formula, space group, case, functional, remark, result, measured
rock-salt muriate of potash, -, -, DFT (LDA), -, volume 27.8 Å3/atom, volume = 31.15 Å³/atom (diffraction)
CuPt-ordered GaAs0.5Sb0.5, -, -, MACE-MPA-0 (machine-learned potential), -, ΔHf -0.22 eV per atom, -
WPCl, -, "neutral antisite P on the Cl sublattice (P(Cl)) in a sheet, 36-atom cell, chemical potentials of the pure elements", PET-OMat-S (machine-learned potential), -, formation energy 0.84 eV, -
ordered Hf0.25Zr0.75S2, "P-3m1, trigonal", "atomically thin sheet, 2 ML", optB88-vdW, -, ionization energy 6.42 eV, -
alpha-nickel monosulfide, -, "(10-10) face, 11.8 Å slab", DFT (LDA), doubtful: it includes the strain energy of another functional's geometry, surface energy σ 0.92 J/m^2, -
Ti2Pd3, Cmcm, "(001) surface, 6.8 Å film", MEAM (force field), -, surface energy σ 2.17 J/m^2, -
gallium(III) phosphide (GaP), "R-3m, rhombohedral", -, PBE+D3, -, volume 21.0 Å3/atom, GaP (F-43m): volume = 20.24 Å³/atom (diffraction)
AlGaB4N6, Pm, "neutral F interstitial, 24-atom cell, from the pure elements", DFT-PBEsol, -, formation energy 2.78 eV, -
monoclinic hafnium dioxide, "P21/c, monoclinic", "(0 1 0) face, 10.3 Å slab", HSE06@PBE, -, EA 1.57 eV, HfO2 (phase not stated): electron affinity = 2.5 eV
PtNiSi2, "Pmn21, orthorhombic", "(1 0 0) face, 6.9 Å slab", DFT-PBEsol, doubtful: it includes the strain energy of another functional's geometry, surface energy σ 2.05 J/m^2, -
Ni2MnGa, "I4/mmm, tetragonal", "(1 0 0) face, 3.7 Å slab", DFT-PBEsol, -, E_vac − EF 4.40 eV, -
InGa2AlO6, "R3, rhombohedral", "In-site Hg (Hg(In)), 1/4 substitution", PBE+D3, -, M_tot per cell 1 μB; highest spin moment of any atom 0.138 μB, -
CaCdPb, "P-62m, hexagonal", "(10-10) face, 13.3 Å slab", DFT-PBEsol, -, E_vac − EF 3.26 eV, -
2H-WTe2, P63/mmc, "sheet, 2 layers", HSE06@PBE, -, calculated minimum vertical band gap 1.587 eV, -
γ-TiAl, P4/mmm, "(110) surface, 4.0 Å film", DFT-PBE, -, surface energy σ 1.70 J/m^2, -
TiW2, "P-3m1, trigonal", "(11-20) face, 8.9 Å slab", DFT-PBEsol, -, surface energy σ 2.92 J/m^2, -